compound	space group	system	experimental value	functional	remark	result
LiAgCl2	Pmn21	-	-	DFT (r2SCAN)	-	maximum electromechanical coupling coefficient k_t² 16.4 %; highest longitudinal piezoelectric charge constant 64.7 pC/N; maximum longitudinal piezoelectric stress coefficient 0.55 C m⁻²; maximum piezoelectric voltage constant g33 621.5 mV m/N; hydrostatic piezoelectric charge coefficient 5.8 pC/N; highest piezoelectric charge constant in shear 85.4 pC/N
WO3	P2_12_12_1, #19	-	-	DFT (r2SCAN)	-	magnetization M 0.0 μ_B/atom
RbTiF5	P4/m	-	-	hybrid DFT (HSE06)	-	calculated bandgap 6.3 eV
V2RuIr	I4/mmm, #139	-	-	DFT (PBE)	-	magnetization M 0.0 μ_B/atom
ZnGeAsP	Cc, #9	-	-	DFT (r2SCAN)	-	average electron effective mass 0.20 m0
NaCuZrS3	Cmcm	-	-	DFT (r2SCAN)	-	volume per atom 20 Å³/atom
BaPb	Cmcm	-	-	r2SCAN with spin-orbit coupling	-	E_inv (r2SCAN, negative for inverted bands) -1.60 eV
Ni3PdBe4	Im-3m, #229	-	-	DFT (r2SCAN)	-	ΔEf -0.4 eV atom⁻¹
NaTl2PO4	P2_1/m, #11	-	-	DFT (r2SCAN)	-	magnetization M 0.0 μ_B/atom
Ta2O3BrCl3	Cm, #8	-	-	r2SCAN, of the electrons alone	-	Δn 0.203; optical index n 1.972
YAl2Ge2	P-3m1	-	-	DFT (r2SCAN)	-	magnetization M 0.0 μ_B/atom
Be(BF4)F	P2_1, #4	-	-	r2SCAN+rVV10	without LO-TO splitting	highest phonon wavenumber at q = 0 (without LO–TO splitting) 1331 cm⁻¹
LiCoF4	Cmmm, #65	-	LiCoF4 (P21/c): ordered moment 3.62 μB (for Co, 2 K, neutron powder diffraction)	DFT (r2SCAN)	-	maximum local magnetic moment 3.04 μB; magnetization 0.00 T; energetic preference for ferromagnetism over the lowest-lying alternative ordering -4 meV per magnetic atom
ordered Ge0.5Si0.5O2	I-4, #82	-	-	DFT (r2SCAN)	-	magnetization M 0.0 μ_B/atom
Hf2TaSi2	P4/mbm, #127	wavelength: 633, thickness: 10	-	PBEsol, for the best-conducting or the mean polarisation	above a zero of ε1 at 0.80 eV that is too damped to count	lowest plasmon energy for the most conductive or the average polarisation 18.97 eV
YbAl2Ge2	P-3m1, #164	-	-	DFT (PBEsol)	-	resistivity of a square wire of width 8 nm at 300 K 34.9 micro-ohm cm
rhombohedral CsGeBr3	-	-	-	r2SCAN+rVV10	-	hydrostatic piezoelectric charge coefficient 36.7 pC/N; lowest eigenvalue of the piezoelectric strain tensor d_3jk (field along polar axis 3) 3.4 pC/N; highest piezoelectric charge constant in shear 29.7 pC/N; highest piezoelectric coupling k² for thickness-shear vibration 8.2 %
LuIrAl	Pnma	-	-	DFT (r2SCAN)	-	width of the hyperbolic energy window 0.00 eV; CIE 1976 a,b chroma 9; color coordinate L* 75; a* 8; b* value -3; lowest of the three principal plasma energies 2.33 eV
Sn2As2Te5	P-3m1, #164	-	-	r2SCAN+rVV10	-	calculated bandgap 0.1 eV
MgTiRh2	Fm-3m, #225	-	-	anisotropic Eliashberg theory in PBEsol	-	Tc obtained by solving the anisotropic Eliashberg equations 0.0 K
CsZnScS3	Cmcm, #63	-	-	r2SCAN, of the electrons alone, at long wavelengths	-	Δn 0.335; optical index n 2.235
Hg2Cd	P6_222, #180	-	-	DFT (r2SCAN)	-	volume per atom 24 Å³/atom
KSnCl3	R-3, #148	-	-	hybrid DFT (HSE06)	-	calculated bandgap 4.4 eV
YTi2O5F	P21/m	-	-	DFT (r2SCAN)	-	calculated bandgap 3.6 eV